Crystal  Symmetry  System  Method  Remark  Result  observed
V2RuCoGe2  Pmn21  -  DFT-LDA  -  density of states within about 0.4 eV of the Fermi level 1.011 states/eV per atom  -
monoclinic YNbO4  P2/c, monoclinic  (001) surface plane, 10.5 Å thin film  DFT-LDA  -  ionization energy 7.26 eV  -
orthorhombic MgAg2  Immm, orthorhombic  (001) surface plane, 8.8 Å thin film  DFT-LDA  -  density of states within about 0.2 eV of the Fermi level 0.296 states/eV per atom  -
rhombohedral MgCdIn3AlO8  R3m, rhombohedral  -  MACE-MPA-0 (machine-learned potential)  -  formation energy -2.03 eV/atom  -
orthorhombic HfNbV2O8  Pmmm, orthorhombic  -  PET-OMat-S (machine-learned potential)  -  volume 11.6 Å³/atom  -
SiGe  Pmma  neutral Si-on-Ge antisite, 32-atom cell  HSE  -  calculated widest gap near the Fermi level 0.964 eV; calculated gap between filled and empty levels 0.964 eV  Si0.5Ge0.5 (alloy, amorphous): optical gap = 1.43 eV (film, hydrogenated a-Si,Ge:H, about 50 at.% Ge, magnetron sputtered, Tauc plot)
rhombohedral Ca2ScRuO6  R-3, rhombohedral  -  GGA-PBE  doubtful: the gap is so narrow that the bands may be crossed or inverted  calculated band gap 0.13 eV  -
diamond-cubic Ge  -  -  GGA-PBEsol  -  bulk modulus 68 GPa  bulk modulus = 75 GPa (diamond, 300 K)
monoclinic Ga3AlN2P2  Cm, monoclinic  neutral hydrogen interstitial, supercell size: 32 atoms, reference: pure elements  r²SCAN  -  formation energy 1.04 eV  -
tetragonal CuO  P42/mmc, tetragonal  (101) surface plane, 7.7 Å thin film  WC  -  work function 5.63 eV  CuO (C2/c): work function = 5.34 eV (photoemission)
monoclinic W2MoGe2Si4  Cm, monoclinic  gallium dopant on a germanium site (next to 1 Mo, 5 Si and 4 W), substitution level 1/6  WC  -  density of states within about 0.4 eV of the Fermi level 0.194 states/eV per atom  -
2H-SiC  P63mc  (10-10) surface, 5.3 Å film, hydrogen-capped  r2SCAN+D4  doubtful: it includes the strain energy of another functional's geometry  surface energy relative to the bulk and H2 molecules 0.151 J/m²  -
Mg2SnGeO6  R3  Bi substituting for Sn, 1 in 4  GGA-PBE  -  net spin moment of the cell 1 μB; largest spin moment on one atom 0.165 μB  -
HfTi2GeO8  Cmm2  -  PBE0  -  calculated widest gap near the Fermi level 4.000 eV; calculated gap between filled and empty levels 4.000 eV  -
orthorhombic SnSiO4  Pmn21, orthorhombic  (100) surface plane, 5.9 Å thin film  HSE06@PBE  -  calculated smallest direct gap 3.130 eV  -
cubic SrSnO3  -  -  PET-OMat-S (machine-learned potential)  -  volume 13.9 Å³/atom  SrSnO3 (Pnma): volume = 13.13 Å³/atom (diffraction)
monoclinic Cd4Zn3HgSe8  Cm, monoclinic  -  PET-MAD-S 1.6 (machine-learned potential)  -  formation energy -0.73 eV/atom  -
vulcanite CuTe  Pmmn  Bi substituting for Te, 6.25% Bi  PBE+D3  -  density of states within about 0.4 eV of the Fermi level 0.371 states/eV per atom  -
trigonal Mo2SSe3  P3m1, trigonal  -  HSE  -  calculated widest gap near the Fermi level 1.183 eV; calculated gap between filled and empty levels 1.183 eV  -
rhombohedral Zr3N2  R-3c, rhombohedral  -  r²SCAN  -  lattice constant a 5.650 Å; lattice constant c 15.71 Å  -
rhombohedral CuZn  R-3m, rhombohedral  gallium dopant on a zinc site, substitution level 1/16  r²SCAN  -  density of states within about 0.4 eV of the Fermi level 0.255 states/eV per atom  -
tetragonal ScAlN2  P4/mmm, tetragonal  (110) surface plane, 6.4 Å thin film  HSEsol  -  calculated band gap 2.35 eV  -
Hg5Se4Te  I-4m2  -  Stillinger-Weber (force field)  -  elastic constant C44 21.39 GPa; Poisson's ratio (Hill average) 0.342; longitudinal speed of sound in a polycrystal 2.955 km/s; transverse speed of sound in a polycrystal 1.447 km/s; elastic Debye temperature 157.1 K  -
Li3Bi  P63/mmc  -  GGA-PBEsol  -  calculated smallest direct gap 0.783 eV  -
rhombohedral MoAsBr  R3m, rhombohedral  freestanding sheet, 2 layers thick  r2SCAN+rVV10  -  calculated band gap 0.00 eV  -
BaSr2PbO  P4/mmm  -  r²SCAN  -  formation energy -1.60 eV/atom  -
orthorhombic CdZnSSe  Pmc21, orthorhombic  neutral zinc-site vacancy, calculated in a cell of 32 atoms  GGA-PBEsol  -  mean outward shift of the defect site's first shell of neighbours -0.103 Å; largest shift of a host atom 0.238 Å  -
AuGa2  Fm-3m  (111) surface, 10.7 Å film  GGA-PBE  -  density of states within about 0.2 eV of the Fermi level 0.471 states/eV per atom  -
monoclinic RbH2ZnOI3  Cc, monoclinic  -  MACE-MPA-0 (machine-learned potential)  -  shear modulus (Hill average) 2.83 GPa; Young's modulus (Hill average) 7.48 GPa; highest zone-centre vibration of the computed cell 3499 cm⁻¹; Poisson's ratio (Hill average) 0.322; longitudinal speed of sound in a polycrystal 1.752 km/s; transverse speed of sound in a polycrystal 0.898 km/s  -
monoclinic BiBr3  C2/m, monoclinic  -  GLLB-SC  -  mean electron effective mass 0.73 m_e  -
trigonal Cd2AsBr  P3m1, trigonal  neutral bromine-site vacancy, supercell size: 36 atoms, reference: pure elements  SevenNet-l3i5 (machine-learned potential)  -  formation energy 2.06 eV  -
CdAl2  Immm  (100) surface, 10.1 Å film  RPBE  -  work function 3.78 eV  -